Calculated properties

In the lab, unstrained Sr2Ta2O7 (Cmc21) shows a volume of 13.84 Å³/atom (diffraction). PBEsol predicts that Sr2Ta2O7 in Cmc21, No. 36 (+1% isotropic strain within the (001) plane) has a volume of 14.1 Å³/atom. PBEsol+D3(BJ) predicts that Mg2Y6N in Fm-3m, No. 225 (-2.4% isotropic strain within the (001) plane) has a density of states within about 0.2 eV of the Fermi level of 1.177 states/eV per atom, an energy relative to the unstrained cell of 9.886 meV/atom and a mean in-plane stress, positive in tension of -2.669 GPa. HSE06+D3 gives C8H12N4 in P-1, No. 2 (under uniaxial strain of +2.4% in the [001] direction) a theoretical smallest direct gap of 4.939 eV. PBEsol+DMFT predicts that BeFe2Si in Fm-3m, No. 225 (same cell size and shape as CoFe2Si) has a largest lasting moment of a d shell in the paramagnet of 0.490 μB, a largest instantaneous moment of a d shell of 1.713 μB and a mass enhancement of the quasiparticles of 1.625.